C9H10Cl2CuN2 (P-1): calculated and measured properties

Volume: measured: 12.22 Å³/atom (298 K, diffraction) | calculated: r2SCAN+rVV10 10.97 Å³/atom